ReCs2F6 (space group P-3m1, No. 164) ((0001) in-plane biaxial strain of +1.5%) was studied in r²SCAN, where its volume equals 19.1 Å³/atom.

C6H8N2 (space group P2_1/c, No. 14) (pressurized to 1.5 GPa) was studied in r2SCAN+D3(BJ), where its volume equals 7.8 Å³/atom. In the lab, C6H8N2 (P21/c) at ambient pressure shows a volume of 9.10 Å³/atom (20 K, diffraction).

Zn6AgBa (space group P4/mmm, No. 123) was studied in PBEsol, where its volume equals 19.9 Å³/atom.

Ga3B5N7P (space group P3m1, No. 156) was studied in PBEsol, where its volume equals 8.6 Å³/atom.

Sr3CoZnO6 (space group R-3c) (spins alternating (0001) planes) was studied in r²SCAN, where its volume equals 12.9 Å³/atom. Experiment gives Sr3CoZnO6 (R-3c) a volume of 13.04 Å³/atom (295 K, diffraction).

In3Ru (space group P4_2/mnm, No. 136) (uniaxially strained by +0.5% along [100]) was studied in HSE06, where its volume equals 22.3 Å³/atom.

V4N3 (space group R-3m) was studied in r²SCAN, where its volume equals 9.5 Å³/atom.

GaNi6Ti (space group P4/mmm, No. 123) was studied in PET-MAD-S 1.6 (machine-learned potential), where its volume equals 11.2 Å³/atom.

Within rev-vdW-DF2, WMoTi2Pt2S12 (space group C2, No. 5) is found to have a volume of 18.9 Å³/atom.

BaPdRhGe2 (space group F222) (I-4m2 order) was studied in r²SCAN, where its volume equals 22.0 Å³/atom.

Mn3Ir (space group Pm-3n) was studied in MACE-MPA-0 (machine-learned potential) (remark: not the ground state), where its volume equals 12.4 Å³/atom.

Within PET-OMat-S (machine-learned potential), La2CoGa8 (space group P4/mmm) is found to have a volume of 20.2 Å³/atom.

Within rigid-ion Morse (force field), GeO2 (space group I41/amd) is found to have a volume of 10.2 Å³/atom. As measured, GeO2 (P42/mnm) has a volume of 9.26 Å³/atom (diffraction).

Within vdW-DF2, stannite-type SnCdCu2Te4 (uniaxially strained by +1% along [110]) is found to have a volume of 34.5 Å³/atom.

Within PET-OMat-S (machine-learned potential), Pt3CoFe2 (space group P2/m, No. 10) is found to have a volume of 13.8 Å³/atom.

Zn2MgSeTe2 (space group P3m1, No. 156) was studied in PET-OMAD-S (machine-learned potential), where its volume equals 27.6 Å³/atom.

Within rVV10, C9H8BrNO (space group P-1, No. 2) (pressurized to 4 GPa) is found to have a volume of 8.6 Å³/atom. In experiments on C9H8BrNO (P-1) at ambient pressure, the volume is 10.67 Å³/atom (298 K, diffraction).

Within r2SCAN+rVV10, MoTi2S2Se4 (space group P3m1, No. 156) is found to have a volume of 21.4 Å³/atom.

Within r²SCAN, Co5NiGe3 (space group P6_3/mcm, No. 193) (remark: doubtful) is found to have a volume of 11.4 Å³/atom.

Within r²SCAN, CdBeSi2As4 (space group I-4, No. 82) is found to have a volume of 21.4 Å³/atom.

BaTi2ZrO6 (space group P4/mmm) was studied in SevenNet-0 (machine-learned potential), where its volume equals 12.3 Å³/atom.

Within PET-OMAD-S (machine-learned potential), tetragonal WBaO4 (initial space group I41/a) is found to have a volume of 16.5 Å³/atom.

Pd7W (space group Fm-3m, No. 225) was studied in EAM (force field), where its volume equals 15.2 Å³/atom.

Within r²SCAN, Ru3PtNiAl5 (space group P4mm) is found to have a volume of 13.2 Å³/atom.